Computed values

r2SCAN+rVV10 gives C6H4Cl5NSTe2 in #2 a volume of 17.6 Å³ per atom. Experimentally, it has a volume of 18.16 Å³/atom (296 K, diffraction).
r²SCAN gives MnCoN2 in #122 a volume of 10.2 Å³ per atom.
r²SCAN predicts that BaCaMg in I4mm has a volume of 42.5 Å³ per atom.
r²SCAN gives LaSc3 in P-6m2 a volume of 27.8 Å³ per atom.
r²SCAN predicts that Mn2PtZn in F-43m has a volume of 14.4 Å³ per atom.
r2SCAN+rVV10 predicts that SnBeCl4 in #31 has a volume of 25.3 Å³ per atom.
r²SCAN predicts that CaMgS2 in P4/mmm has a volume of 20.6 Å³ per atom.
r²SCAN gives Cu2AgGeF8 in #2 a volume of 12.9 Å³ per atom.
r2SCAN+rVV10 predicts that C17H38N4O3 in #1 has a volume of 7.8 Å³ per atom.
r²SCAN gives CsIrO3 in P63/mmc a volume of 18.2 Å³ per atom.
r²SCAN predicts that tau-boride Ni21Zr2B6 has a volume of 10.0 Å³ per atom. In experiments on it, the volume is 10.35 Å³/atom (diffraction).
r²SCAN predicts that La2FeN3 in C2/c has a volume of 15.2 Å³ per atom.
r2SCAN+rVV10 gives C7H6O2 in #14 a volume of 9.2 Å³ per atom.
r²SCAN gives Ti3Mo3Sb2 in R32 a volume of 16.7 Å³ per atom.
r2SCAN+rVV10 predicts that Sn3HgCs2S8 in #19 has a volume of 30.1 Å³ per atom. Experiment gives it a volume of 30.25 Å³/atom (293 K, diffraction).
r²SCAN gives Pd13Y3B2 in #191 a volume of 16.5 Å³ per atom.
r²SCAN predicts that PuInCuS3 in #63 has a volume of 23.4 Å³ per atom.
r²SCAN gives NiAgTe in #216 a volume of 18.9 Å³ per atom.
r2SCAN+rVV10 gives NpGaIn2Cl6 in #146 a volume of 29.5 Å³ per atom.
r²SCAN gives PdScY in #62 a volume of 22.9 Å³ per atom.
r²SCAN predicts that Y2CoCuGe4 in Amm2 has a volume of 17.9 Å³ per atom.
r2SCAN+U gives MnLi2Cl6 in #14 a volume of 21.7 Å³ per atom.
r2SCAN+rVV10 predicts that C6H6BiCl4N3 in P-1 has a volume of 14.5 Å³ per atom. Experimentally, C6H6BiCl4N3 (P-1) has a volume of 15.19 Å³/atom (200 K, diffraction).
r2SCAN+U gives MnBi2SbO8 in #65 a volume of 13.1 Å³ per atom.